Calculated properties

When a neutral Te-on-Se antisite (site 3 of 3) in TiMoSe3Te [P3m1] (24-atom cell) is calculated with SOGGA11, the average DOS within approximately ±0.4 eV of the Fermi level is 0.347 states/eV per atom.
We ran DFT (r2SCAN) on Ga on the Ge site in Ca3PdAl3Ge2 [P31m, #157] (1-in-6 replacement) and found that its unit-cell parameter a is 6.954 Å, its c lattice constant is 4.401 Å, its average nearest-neighbor distance at the 9-coordinate dopant site is 2.939 Å and its ΔV_atom/V_atom is 0.463 %.
When ZnVO3 [Cmcm] is calculated with DFT (r2SCAN), the atomic volume is 13.9 Å3/atom.
We ran DFT-PBEsol on SrAs [P-6m2] and found that its average DOS within approximately ±0.4 eV of the Fermi level is 0.130 states/eV per atom.
We ran DFT-PBEsol on the BaPdAgZn(11-20) surface [R3m, #160] (6.7 Å thick film) and found that its calculated electronic band gap is 0.00 eV.
When the MnFe2Co8Ni(010) surface [Cmm2, #35] (10.5 Å thick film) is calculated with HSE12 (remark: doubtful: it includes the strain energy of another functional's geometry), the specific surface energy is 1.28 J m-2.
We ran DFT (r2SCAN) on neutral antisite Ni on the Zn sublattice (14-fold site) in PdNiZn5 [P4/mmm, #123] (supercell size: 28 atoms) and found that its average DOS within approximately ±0.4 eV of the Fermi level is 0.360 states/eV per atom.
We ran DFT (LDA) on AsPN2F4 [Cm] and found that its electron effective mass m* is 0.83 mₑ.
When a neutral N-site vacancy (site 3 of 3) in Zr4NbN5 [R-3m, #166] (supercell size: 30 atoms) is calculated with DFT (r2SCAN), the average DOS within approximately ±0.4 eV of the Fermi level is 0.341 states/eV per atom.
When CrAlSe3 [P2_1/m, #11] is calculated with revTPSS, the net spin moment is 0.60 μ_B/atom.
When Ge on the P site in Ag3PO4 [R3c, #161] (1-in-8 replacement) is calculated with hybrid DFT (HSE06) (remark: doubtful: the run may have ended in a false, metastable or unconverged electronic or spin state), the calculated largest energy gap near the Fermi level is 1.781 eV and the calculated occupied-unoccupied gap is 0.000 eV.
When the Mn5Fe2(100) surface [C2/c, #15] (10.7 Å thick film) is calculated with DFT-PBEsol (remark: doubtful), the E_vac − EF is 4.02 eV.
When a neutral Ni-site vacancy (5-fold site) in Ca2Ni3GaGe4 [P-4m2, #115] (vs. pure elements, 30 atoms/cell) is calculated with hybrid DFT (HSE06) (remark: doubtful: it includes the strain energy of another functional's geometry), the energy of formation is 1.21 eV.
We ran MACE-MPA-0 (machine-learned potential) on Au3O2 [R-3m, #166] and found that its atomic volume is 17.4 Å3/atom.
We ran rVV10 on a 2D form of NbS2 [P-6m2, #187] (3-layer stack) and found that its energy of cleavage is 0.46 J m-2.
As measured, bulk Ca2V2O7 (P-1) has a band gap of 2.67 eV (powder, UV-visible absorption edge). When the Ca2V2O7(110) surface [C2/m, #12] (16.7 Å thick film) is calculated with DFT-PBEsol, the calculated smallest direct gap is 3.152 eV.
We ran vdW-DF3-opt2 on the barite-type KBF4(100) surface (4.3 Å thick film) (remark: doubtful: it includes the strain energy of another functional's geometry) and found that its specific surface energy is 0.24 J m-2.
We ran DFT-PBEsol on a neutral U-on-Cd antisite in UCdO4 [Cmmm] (24-atom cell) and found that its net μ_spin per cell is 4 μ_B.
When Al2AsSb [R-3m] is calculated with MS1, the average DOS within approximately ±0.4 eV of the Fermi level is 0.340 states/eV per atom.
When ordered SrTe2.5Se0.5 [Cmm2, #35] is calculated with DFT-PBEsol, the atomic volume is 30.6 Å3/atom.
We ran DFT (LDA) on the Y3Cu2Al(110) surface [P4/mmm, #123] (9.7 Å thick film) (remark: doubtful: it includes the strain energy of another functional's geometry) and found that its specific surface energy is 1.31 J m-2.
When Mn on the Pb site in PbSe2 [I4/mcm, #140] (1-in-8 replacement) is calculated with DFT (r2SCAN), the calculated largest energy gap near the Fermi level is 0.203 eV and the calculated occupied-unoccupied gap is 0.203 eV.
We ran hybrid DFT (HSE06) on the Sc2Te3(11-20) surface [R-3, #148] (14.1 Å thick film) and found that its average nearest-neighbour interatomic distance is 2.846 Å, its slab thickness between the outermost nuclei is 13.79 Å and its minimum interatomic distance is 2.736 Å.
We ran DFT (r2SCAN) on the LaZnPO(100) surface [P4/nmm, #129] (12.0 Å thick film) and found that its electron affinity is 2.53 eV.